Calculated properties

TPSS run on CdMnSSe (P3m1, #156), ferromagnetic finished: magnetic moment = 1.2 μB/atom
MACE-MPA-0 (machine-learned potential) run on Pb2SnS2Se (I4mm, #107), [100] axis strained uniaxially by +1.5% finished: volume = 28 Å³/atom
SevenNet-0 (machine-learned potential) run on Ag2MnV3O8 (R3m) (remark: not the ground state; without LO-TO splitting) finished: highest zone-center phonon = 588 cm-1
HSE06 run on Al5BAs6 (P3m1, #156) finished: calculated band gap = 0.9 eV
SevenNet-0 (machine-learned potential) run on CdZnSSe (P3m1, #156), (0001)-plane biaxial strain: +2.4% finished: lowest optical phonon at the zone centre (negative if imaginary) = 50.05 cm⁻¹
PBE+D3(BJ) run on ZnSiN2 (R3m), at 5 GPa finished: volume = 10 Å³/atom
HSE06@PBE run on calcium iodide (CaI2) (Pnnm, #58) finished: calculated band gap = 4.6 eV [measured: CaI2 (P-3m1): band gap = 6.0 eV]
PBE run on YFe5Al7 (Imm2, #44) finished: magnetic moment = 0.6 μB/atom [measured: YFe5Al7 (I4/mmm): saturation moment per atom = 0.446 μB (iron magnetization per formula unit)]
CHGNet 0.3.0 (machine-learned potential) run on iron monosilicide (FeSi) (P213, #198), fixed RuSi cell finished: elastic constant C11 = 113.4 GPa, elastic constant C12 = 121.8 GPa, elastic constant C44 = 57.64 GPa [measured: unstrained FeSi (P213): C11 = 316.7 GPa (single crystal, 300 K), C12 = 112.9 GPa (single crystal, 292.8 K, ultrasonic pulse-echo), C44 = 125.2 GPa (single crystal, 300 K)]
PET-OMat-S (machine-learned potential) run on HfTiNb2N4 (P2/m, #10), [001] axis strained uniaxially by -0.5% finished: energy relative to the unstrained cell = 0.201 meV/atom, uniaxial stress, positive in tension = -1.163 GPa
LDA run on MoSSe, ultrathin sheet (remark: doubtful) finished: electron affinity = 4.5 eV
PBEsol run on ZrTaTi2Si4 (Pmmm, #47) finished: lattice constant a = 3.647 Å, lattice constant b = 4.429 Å, lattice constant c = 7.592 Å, density = 6.504 g/cm³, mean distance to the nearest neighbour = 2.615 Å